carobbiite (potassium fluoride) was studied in revTPSS, where its isotropic modulus of rigidity equals 16.7 GPa, its polycrystalline elastic modulus E equals 41.9 GPa, its isotropic Poisson's ratio equals 0.256, its elastic stiffness c11 equals 58.9 GPa, its elastic stiffness c12 equals 13.4 GPa and its elastic stiffness c13 equals 13.4 GPa. When it is measured, the shear modulus is 16.4 GPa, the Young's modulus is 41 GPa, the Poisson's ratio is 0.27 (rock salt, 298 K, Hill average of single-crystal constants, ultrasonic pulse), the C11 is 65.8 GPa (rock salt, single crystal) and the C12 is 15.2 GPa (single crystal, 300 K).
Within r²SCANh, diopside (calcium magnesium disilicate) (C2/c, no. 15) is found to have an isotropic modulus of rigidity of 75.1 GPa, a polycrystalline elastic modulus E of 186 GPa, an isotropic Poisson's ratio of 0.237, an elastic stiffness c11 of 218 GPa, an elastic stiffness c12 of 76.6 GPa and an elastic stiffness c13 of 60.2 GPa. Experimentally, CaMgSi2O6 (C2/c) has a shear modulus of 64.9 GPa (diopside, single crystal, 298 K, isotropic average), a Young's modulus of 160.3 GPa (diopside, isotropic mean value for mineral) and a Poisson's ratio of 0.25 (diopside, isotropic Voigt-Reuss-Hill average from single-crystal elastic constants).